Computed values

CrSiTe3 in R-3 / PBE+D3(BJ) / maximum atom-resolved spin moment: 2.817 Bohr magnetons [lab value: ordered moment 2.86 μB (layered rhombohedral, single crystal, for Cr, 2 K, dc magnetization)]
tetragonal Al4As3PO16 in I-4, #82 / MACE-MPA-0+D3(BJ) (machine-learned potential) / V/N: 16.2 Å³/atom
trigonal Cd4Mg2Se3Te3 in P3m1, #156, Sb_{Cd} center (site 2 of 4), 1 in every 12 substituted / vdW-DF-cx (remark: doubtful: it includes the strain energy of another functional's geometry) / ΔE_sub: 2.19 eV
antifluorite Mg2Ge in Fm-3m, (311) surface, 17.3 Å film / LAK / calculated bandgap: 0.18 eV [lab value: bulk Mg2Ge (Fm-3m): band gap 0.54 eV (polycrystal)]
CrB-type VB in Cmcm, #63, (001)-oriented surface, film thickness 7.4 Å / DFT (LDA) / E_vac − EF: 4.31 eV
La3InN in P4/mmm, Bi substituting for In, under -1.2% of biaxial strain in the (001) plane, 16.7% Bi / DFT-PBEsol / a: 5.003 angstrom / unit-cell edge length c: 5.093 angstrom / mean dopant-site bond length (CN = 12): 3.565 angstrom / relative variation of the volume per atom: -0.039 %
trigonal GeSi2 in P-3m1, #164, (11-20)-oriented surface, hydrogen-terminated film, 5.8 Å thick / DFT-PBEsol / calculated bandgap: 1.37 eV
MgZnSiGeO6 in R3 / DFT-PBE / V/N: 9.7 Å³/atom